| Formula | Space group | Case | Method | Remark | Result | measured |
|---|---|---|---|---|---|---|
| Hg2STe | P3m1 | - | PET-MAD-S 1.6 (machine-learned potential) | - | average volume per atom 30.7 Å³/atom | - |
| wurtzite GaN | P63mc | +1% biaxial strain in the (0001) plane | PET-OMAD-S (machine-learned potential) | - | average volume per atom 11.6 Å³/atom | unstrained GaN (P63mc): volume 11.52 Å³/atom (diffraction) |
| Cd4HgS5 | P3m1 | - | PBEsol+D3(BJ) | doubtful: it includes the strain energy of another functional's geometry | heat of formation -0.59 eV atom⁻¹ | - |
| PbSnMoO6 | P312 | - | r2SCAN meta-GGA | - | average volume per atom 14.3 Å³/atom | - |
| PbCdSn2S4 | C2/m | ε_biax = -0.75% in the (100) plane | DFT (PBE) | - | theoretical minimum direct band gap 0.665 eV | - |
| Tl5Cl9 | R-3c | external pressure of 6 GPa | DFT (PBEsol) | - | a-axis length 11.83 Å; length of lattice vector c 15.94 Å; density ρ 6.916 g/cm³; ⟨dNN⟩ 2.636 Å; average distance from the Tl site to the atoms in its nearest-neighbour shell 3.126 Å | - |
| Fe7Ni | P-6m2 | uniaxial strain ε = -2% along [0001] | DFT (PBEsol) | - | average volume per atom 9.8 Å³/atom | - |
| zinc blende ZnS | - | - | GW (G₀W₀@PBEsol) | - | theoretical minimum direct band gap 3.325 eV | band gap 3.8 eV (cubic, single crystal) |
| WMoSe2Te2 | - | nanosheet | HSEsol | - | theoretical electronic band gap 1.68 eV | - |
| PdO2 | P42/mnm | - | MACE-MPA-0 (machine-learned potential) | - | average volume per atom 11.4 Å³/atom | - |
| ZrBr4 | P2/c | - | SevenNet-l3i5+D3(BJ) (machine-learned potential) | - | average volume per atom 32.3 Å³/atom | - |
| NaMn2BiO4 | P4/nmm | - | r2SCAN meta-GGA | - | largest atomic spin magnetic moment 4.390 μ_B | - |